α-Co, (10-10) facet, 13.0 Å thick film
functional: PBEsol
remark: doubtful: it includes the strain energy of another functional's geometry
surface energy per unit area: 3.34 J m⁻²
expt.: Co (β (HCP), P63/mmc): mean surface energy = 2.1 J/m²

CuPt-ordered GaAlAs2 (space group R3m, No. 160), (11-20) facet, 8.1 Å thick film
functional: PBE
electron affinity χ: 4.05 eV

zircon-type LaVO4
functional: WC
V/N: 15.1 Å3/atom
expt.: LaVO4 (P21/c): volume = 13.91 Å³/atom (diffraction)

hexagonal Pd2SeTe (space group P-6m2, No. 187), (11-20) facet, 8.1 Å thick film
functional: PBE
N(E) within ~0.2 eV of EF: 0.568 states/eV per atom

monoclinic InGaSb2 (indium gallium antimonide) (space group Cm, No. 8)
functional: r2SCAN
a: 23.35 Å
b lattice parameter: 4.490 Å
c: 7.775 Å
β (conventional cell): 109.4 °

hexagonal LaPt2Zn intermetallic (space group P63/mmc, No. 194), In dopant on a Zn site (site 1 of 3), on 1 of 6 sublattice sites
functional: PBEsol
N(E) within ~0.4 eV of EF: 0.470 states/eV per atom

Al5GaAs6 (space group P31m), (10-10) surface, 6.1 Å film
functional: PBEsol
electron affinity χ: 4.57 eV

orthorhombic BaScGeSi (space group Amm2, No. 38)
functional: MACE-MPA-0 (machine-learned potential)
bulk modulus K: 38 GPa

cubic TiNi5 intermetallic (space group F-43m, No. 216)
functional: LDA
N(E) within ~0.4 eV of EF: 1.056 states/eV per atom

Ta4Nb2N3 (space group C2/m)
functional: r2SCAN+rVV10
N(E) within ~0.4 eV of EF: 0.367 states/eV per atom

monoclinic Cd2Hg6SSeTe6 (space group Pm, No. 6)
functional: mBJ
calculated band-gap energy: 0.29 eV

monoclinic Sc3InGa2N6 (scandium indium gallium nitride) (space group C2/m, No. 12)
functional: MACE-MPA-0 (machine-learned potential)
formation energy from the elements: -0.88 eV per atom

calcite LuBO3 (space group R-3c)
functional: PBE
V/N: 11.3 Å3/atom
expt.: volume = 11.31 Å³/atom (diffraction)

trigonal GeSi2 (space group P-3m1, No. 164), (11-20) facet, H-passivated thin film, t = 3.9 Å
functional: LDA
valence band maximum below the vacuum level: 5.10 eV

orthorhombic WMo intermetallic (space group Cmmm, No. 65), (1 0 0) facet, 4.7 Å thick film
functional: PBEsol
surface energy per unit area: 4.14 J m⁻²

monoclinic Bi2Sb2Se3S3 (space group Pm, No. 6)
functional: PET-MAD-S 1.6+D3(BJ) (machine-learned potential)
formation energy from the elements: -0.38 eV per atom

Bi3Te2Se (space group P3m1)
functional: HSE06
calculated largest spacing between adjacent energy levels near the Fermi level: 0.409 eV
calculated HOMO-LUMO energy gap ΔEHL: 0.409 eV

tetragonal CsO2, (0 0 1) facet, 7.1 Å thick film
functional: PBEsol
N(E) within ~0.2 eV of EF: 2.176 states/eV per atom

MgAgAs-type YAuPb
functional: PBEsol
N(E) within ~0.4 eV of EF: 0.120 states/eV per atom

trigonal Si3Ge2Sn (space group P3m1, No. 156), (11-20) facet, H-passivated thin film, t = 8.1 Å
functional: HSE06@PBE
calculated band-gap energy: 1.80 eV

rutile ZnF2, (0 0 1) facet, 6.3 Å thick film
functional: PBE
valence band maximum below the vacuum level: 8.26 eV

orthorhombic PbCd2S3 (lead cadmium sulfide) (space group Imm2, No. 44)
functional: PET-MAD-S 1.6 (machine-learned potential)
formation energy from the elements: -0.69 eV per atom

D023-ZrGa3 (space group I4/mmm)
functional: r2SCAN
N(E) within ~0.2 eV of EF: 0.234 states/eV per atom

monoclinic InAlO3 (indium aluminum oxide) (space group Cm, No. 8)
functional: PBEsol
V/N: 11.1 Å3/atom